First-principles data

r²SCAN+U predicts that VOF (space group P2_1/c, No. 14) has a volume of 11.0 Å³/atom.
r²SCAN+U gives CuFe3O5 (space group P-62m, No. 189) a volume of 19.0 Å³/atom.
DFT (r2SCAN) gives ZrWC2 (space group R-3m) a volume of 11.5 Å³/atom.
r²SCAN0 predicts that Li3ScF6 (space group P-3c1) has a volume of 10.2 Å³/atom.
DFT (r2SCAN) predicts that Al2NbO5 (space group P21/c) has a volume of 9.7 Å³/atom.
DFT (r2SCAN) gives Ti3AlN (space group Cmcm) a volume of 13.8 Å³/atom.
DFT (r2SCAN) predicts that NaSbF6 (space group Fm-3m, No. 225) has a volume of 18.0 Å³/atom. As measured, it has a volume of 17.13 Å³/atom (diffraction).
r²SCAN+rVV10 predicts that Sn2OS3 (space group P-1, No. 2) has a volume of 20.9 Å³/atom.
DFT (r2SCAN) gives ScZr4Ti3Fe16 (space group P-43m, No. 215) a volume of 14.3 Å³/atom.
r²SCAN+U+rVV10 predicts that Sn2VO6 (space group Pnma) has a volume of 11.6 Å³/atom.
DFT (r2SCAN) gives TlRhO3 (space group Pnma, No. 62) a volume of 11.7 Å³/atom.
r²SCAN+rVV10 gives Ir2Sb3O4 (space group P2_1/c, No. 14) (spin-unpolarized) a volume of 14.8 Å³/atom.
r²SCAN+rVV10 gives BiSc2Se5 (space group C2/m) a volume of 26.2 Å³/atom.
r²SCAN+U predicts that Li2NiMn3O8 (space group P4_332, No. 212) has a volume of 9.7 Å³/atom.
DFT (r2SCAN) gives Zr3Mo3B2CN3 (space group Amm2, No. 38) a volume of 11.2 Å³/atom.
DFT (r2SCAN) gives Cu2AuGe (space group Pmma, No. 51) a volume of 15.5 Å³/atom.